We ran r²SCAN+rVV10 on the ordered Cd0.75Zn0.25S(100) surface (space group P-43m) and found that its specific surface energy is 0.78 J m-2.

We ran Boltzmann equation in r²SCAN+rVV10, with Li's mass set to 108 on LiMn3I8 (space group R-3m) (temperature: 300, mass of: Li, mass: 108.0) (remark: without scattering by electrons or spins; metallic, and in good metals electrons carry most of the heat; the lattice part leaves out scattering by electrons, so may be too high) and found that its Tr(κph)/3 at room temperature from the phonon Boltzmann equation at the r2SCAN level, with one atomic species assigned a different mass is 0.84 W/mK, its phonon thermal conductivity κph in the highest-κ direction at room temperature, from the Boltzmann equation with r2SCAN and a modified mass for one element is 1.08 W/mK, its r2SCAN BTE phonon thermal conductivity κph in the direction of poorest heat conduction at room temperature, with one element assigned a different mass is 0.37 W/mK, its ratio of κph along the most conductive direction to that along the least conductive at room temperature with one element assigned a different mass (Boltzmann transport, r²SCAN meta-GGA) is 2.90, its isotopically pure average lattice thermal conductivity at room temperature (r2SCAN, BTE, one element's mass changed) is 0.85 W/mK and its κph,a (300 K, r2SCAN BTE, modified mass for one atomic species) is 1.08 W/mK.

When ordered MgTe0.25Se0.75 (space group R3m) is calculated with perturbation theory (r²SCAN), the ε∞ used in AMSET is 4.5.

When Rb5AsS4Br2 (space group Amm2) is calculated with r²SCAN, the optical dielectric constant calculated with r2SCAN is 2.88.

We ran r²SCAN+rVV10 on BaAgBiSe3 (space group P2_1/m) and found that its calculated VBM–CBM gap is 1.17 eV.

When La4Ce7O20 (space group P-1) is calculated with r²SCAN, the electronic part of the relative permittivity (εel) is 5.61, the lowest zone-center optical phonon frequency is 83 1/cm, the maximum phonon frequency ω_max at Γ (with NAC) is 588 1/cm and the mean polar phonon frequency is 203 1/cm.

We ran r²SCAN+rVV10 on InGaAsP (space group R3m) and found that its max. principal κL (300 K, BTE, r2SCAN) is 22.52 W/mK.

We ran r²SCAN+rVV10 on rhombohedral ZnIn2S4 (space group R3m) and found that its calculated VBM–CBM gap is 0.56 eV. In the lab, ZnIn2S4 (R3m) shows a band gap of 2.86 eV (single crystal, optical absorption at room temperature).

We ran r²SCAN on Ti3SiN2 (space group P63/mmc) and found that its heat of formation is -1.52 eV per atom.

We ran Boltzmann equation in PET-MAD, on a structure that the potential relaxed and DFT didn't on BaSi6N8 (space group Imm2) (temperature: 300) and found that its direction-averaged lattice thermal conductivity at room temperature from the phonon BTE with a machine-learning interatomic potential is 16.26 W/mK, its MLIP-BTE average κ_lat at room temperature with no isotope scattering is 16.59 W/mK, its MLIP-predicted mean relative line width of the phonon modes at room temperature from the Peierls-Boltzmann equation is 0.61 %, its coherence fraction κC/κL at room temperature (MLIP, BTE) is 2.21 %, its four-phonon scattering fraction for heat-carrying phonons at room temperature (BTE, MLIP) is 8.0 % and its phonon mean-free-path at a normalised accumulated thermal conductivity of 0.5 at room temperature (Peierls–Boltzmann equation, ML interatomic potential) is 25.2 nm.

We ran r²SCAN on the Pr2Rh2Cu(112) surface (space group C2/c) and found that its workfunction is 3.14 eV.

When OsAs4 (space group C2/m) is calculated with r²SCAN with spin-orbit coupling, the signed inversion gap at the r2SCAN level (positive if normal, negative if inverted) is 0.04 eV.

When the Ca2Ag5(010) surface (space group Ibam) is calculated with r²SCAN, the specific surface energy is 0.73 J m-2.

When NaPt4Ge2 (space group P42/mnm) is calculated with r²SCAN, the mass density is 13.23 g/cm³, the energy above the lowest-energy combination of other phases is 3 meV/atom, the crystal binding energy relative to isolated atoms is 5.00 eV per atom and the density of states at the Fermi level is 0.31 per eV per atom.

When ZnHPO4·H2O (space group P1) is calculated with r²SCAN+rVV10, the magnetization M is 0.00 μB per atom.

We ran r²SCAN on Zn (space group Fm-3m) (no spin) and found that its mean atomic volume is 14.3 A^3/atom. In the lab, Zn (P63/mmc) shows a volume of 15.21 Å³/atom (diffraction).

We ran an optimally tuned hybrid (PBE-based, with a spin-orbit correction) on struvite-type TlMgAsO4·6H2O and found that its calculated Eg^dir − Eg (optimally tuned hybrid) is 0.08 eV.

When RhCuGa2 (space group Cmme) is calculated with GGA-PBEsol, the phonon-limited resistivity along the most conductive direction at room temperature is 21.35 μΩ cm, the maximum-to-minimum directional resistivity ratio is 1.58, the phonon-limited electrical resistivity at 77 K from the Ziman formula is 4.15 μΩ cm, the phonon-limited temperature coefficient of resistivity α (300 K) is 0.363 % per K, the Drude relaxation time at room temperature is 37.8 fs and the unscreened plasma energy ħω_p calculated with the PBEsol functional is 2.19 eV.

We ran r²SCAN on BeZnPb2As4 (space group I-4) and found that its modulus of rigidity (G) is 34 GPa and its modulus of elasticity is 84 GPa.

We ran G0W0@r²SCAN on Rh2SnAs (space group P2_1/c) and found that its G0W0 electron lifetime at 2 eV is 10.7 fs, its mean free path for inelastic scattering of 2 eV electrons at the G0W0 level is 4.7 nm, its mean free path for inelastic scattering of 5 eV electrons at the G0W0 level is 1.2 nm, its G0W0 hole lifetime at 2 eV is 8.5 fs and its inelastic mean free path (IMFP) of 2 eV holes from G₀W₀ is 1.1 nm.

We ran r²SCAN+rVV10 on La10Si8O3 (space group P6/mmm) and found that its mass density is 5.70 g/cm³, its energy above the lowest-energy combination of other phases is 6 meV/atom, its crystal binding energy relative to isolated atoms is 5.77 eV per atom and its density of states at the Fermi level is 0.50 per eV per atom.

We ran Boltzmann equation in the hybrid HSE06 on Cu3MgFe2O8 (space group C2/m) (temperature: 300) (remark: without scattering by spins) and found that its directionally averaged HSE06 κL at room temperature is 24.9 W/mK, its lattice thermal conductivity along the least conductive direction at room temperature (BTE, HSE06) is 22.04 W/mK and its κL,max/κL,min at room temperature (HSE06, BTE) is 1.25.

We ran r²SCAN+rVV10 on the (301) surface of CaRhAs2 (space group Pnma) and found that its specific surface energy is 1.04 J m-2.

When Na3MoO4 (space group Pmn2_1) is calculated with r²SCAN+U+rVV10, the heat of formation is -1.94 eV per atom.

We ran strained cells' levels (r²SCAN, without spin-orbit coupling) on Sr5P8 (space group C2/m) and found that its deformation potential constant E1 for electrons is 2.6 eV.

We ran r²SCAN on RbLuMgS3 (space group Cmcm) (remark: with a line 95% as strong at 151 cm⁻¹) and found that its frequency ω of the phonon with the highest infrared intensity is 186 1/cm.

When Zr3Zn2O (space group P4132) is calculated with r²SCAN, the mean atomic volume is 16.2 A^3/atom.

We ran GGA-PBEsol on pyrite-type MgSe2 (temperature: 300) and found that its PBEsol phonon thermal conductivity in the c direction at room temperature from the Boltzmann transport equation is 5.61 W/mK.

We ran HSE on Cu2HgSiTeS3 (space group Cm) and found that its calculated lowest direct bandgap is 1.34 eV, its mass density is 5.58 g/cm³ and its energy above the lowest-energy combination of other phases is 82 meV/atom.

When PdGeS (space group Pca2_1) is calculated with r²SCAN, the compression modulus is 118 GPa.

We ran Boltzmann equation in r²SCAN on Sc2MoO6 (space group P4_2/mnm) and found that its r2SCAN BTE coherent share of κ_lat at room temperature is 11.43 %, its ratio of maximum to minimum directional lattice thermal conductivity at room temperature from the Boltzmann transport equation with the r2SCAN functional is 1.03, its worst-direction phonon thermal conductivity kph at room temperature (Boltzmann transport, r2SCAN) is 7.05 W/mK, its average relative linewidth ⟨Γ/ω⟩ at room temperature from the r2SCAN phonon Boltzmann equation is 3.86 %, its directionally averaged lattice thermal conductivity κL at room temperature from the r2SCAN phonon BTE is 7.12 W/mK and its mean phonon thermal conductivity κph at room temperature and 20 nm grain size calculated with the r2SCAN functional is 3.97 W/mK.

We ran r²SCAN on Ti3InO (space group Cmcm) and found that its mean atomic volume is 14.9 A^3/atom.